First-principles data

HSE06+D3 run on ScTaS₄ in P2/m, monoclinic finished: theoretical minimum direct energy gap = 0.849 eV
HSEsol+SOC run on Cs₂OsO₂F₄ in C2/m, monoclinic, (010) facet, 6.3 Å film finished: theoretical minimum direct energy gap = 3.135 eV
HSE12s run on aluminum oxide chloride (AlOCl) in Pca2₁, orthorhombic, atomically thin sheet, 1 layer finished: theoretical minimum direct energy gap = 6.035 eV
HSE06+D3 run on SnZnS₂ in Cm, monoclinic finished: theoretical minimum direct energy gap = 2.667 eV
HSE06 run on strontium monotelluride (SrTe) in P6₃/mmc, hexagonal, (112̄0) facet, 11.5 Å film finished: theoretical minimum direct energy gap = 2.601 eV [expt.: bulk SrTe (Fm-3m): smallest direct gap = 3.6 eV (optical spectroscopy)]
PBEsol run on La₂AgP₂O in C2/m, monoclinic, (110) facet, 12.1 Å film finished: theoretical minimum direct energy gap = 0.611 eV
HSEsol+SOC run on CdHg₂Zn₂S₅ in R3m, rhombohedral, (112̄0) facet, 8.0 Å film finished: theoretical minimum direct energy gap = 2.237 eV
N12 run on TlGeSbBr₆ in P312, trigonal, (112̄0) facet, 7.1 Å film (remark: doubtful: the cells may differ in a second way, such as a distortion that only some of them made, so their differences needn't come from the stated change) finished: theoretical minimum direct energy gap = 2.536 eV
HSE06 run on Si₄C₃Ge in Pmc2₁, orthorhombic, (010) facet, 11.3 Å film finished: theoretical minimum direct energy gap = 1.351 eV
LDA run on RbSnTe₂S in P1̄, triclinic finished: theoretical minimum direct energy gap = 0.883 eV
HSE06 run on Ge₂Si₅ in C2/m, monoclinic, (001) facet, 17.6 Å film, hydrogen-capped finished: theoretical minimum direct energy gap = 1.465 eV, surface energy referenced to the bulk and molecular H₂ = 0.129 J/m²
r²SCAN run on Ga₄NP₃ in P3m1, trigonal, (112̄0) facet, 9.2 Å film finished: theoretical minimum direct energy gap = 1.374 eV
HSE06 run on WTi₂SiC₄ in P3m1, trigonal, (112̄0) facet, 6.5 Å film finished: theoretical minimum direct energy gap = 0.664 eV
HSEsol run on In₃Al₂N₃P₂ in Cm, monoclinic, (010) facet, 7.2 Å film finished: theoretical minimum direct energy gap = 1.992 eV
HSE06 run on KAuSe in Cmcm, orthorhombic finished: theoretical minimum direct energy gap = 2.974 eV
HISS run on ScBiO₃ in P2₁/c, monoclinic, (001) facet, 15.0 Å film finished: theoretical minimum direct energy gap = 4.610 eV
HSE06 run on K2MoO2S2 in C2/c finished: theoretical minimum direct energy gap = 3.260 eV
HSE06 run on HgGeS in P3m1, trigonal finished: theoretical minimum direct energy gap = 1.868 eV
HSEsol run on InBN2 in I-42d finished: theoretical minimum direct energy gap = 3.095 eV
HSE06+D3 run on Hf₄S₅SeTe₂ in Pm, monoclinic finished: theoretical minimum direct energy gap = 0.687 eV
HSE06 run on Cs2Cu2SSe in Amm2, (010) surface, 5.4 Å film finished: theoretical minimum direct energy gap = 2.249 eV
PBEsol run on CuHgSI in Pna2₁, orthorhombic, (010) facet, 8.3 Å film finished: theoretical minimum direct energy gap = 1.027 eV
LDA run on ordered ZnS₀.₅Te₀.₅ in R3m, rhombohedral, (112̄0) facet, 4.0 Å film finished: theoretical minimum direct energy gap = 2.550 eV
r2SCAN+D4 run on sodium aurate (NaAuO₂) in Cmcm, orthorhombic, (100) facet, 3.6 Å film finished: theoretical minimum direct energy gap = 2.487 eV
GW (G₀W₀@r2SCAN) run on indium orthotantalate (InTaO₄) in Cmmm, orthorhombic, (100) facet, 6.8 Å film finished: theoretical minimum direct energy gap = 4.263 eV
r2SCAN+D4 run on Cd₂HgS₂Te in I4̄m2, tetragonal, (100) facet, 10.8 Å film finished: theoretical minimum direct energy gap = 1.091 eV
HSE06 run on caesium peroxide (CsO) in Cmce, orthorhombic, (110) facet, 13.3 Å film finished: theoretical minimum direct energy gap = 1.948 eV
HSE06 run on BaPbCl₄ in P4/mmm, tetragonal, (101) facet, 16.3 Å film finished: theoretical minimum direct energy gap = 4.562 eV
LDA run on CsHgBrI₂ in P2₁/m, monoclinic, (110) facet, 10.2 Å film finished: theoretical minimum direct energy gap = 2.473 eV
HSE12+SOC run on SnGe₂ in I4̄m2, tetragonal, (100) facet, 8.4 Å film, hydrogen-capped finished: theoretical minimum direct energy gap = 1.263 eV
HSE06 run on K₃BP₂ in C2/c, monoclinic, (110) facet, 6.2 Å film finished: theoretical minimum direct energy gap = 1.992 eV
r²SCAN run on Ca3Al2O6 in I4/mmm, (101) surface, 3.6 Å film finished: theoretical minimum direct energy gap = 3.800 eV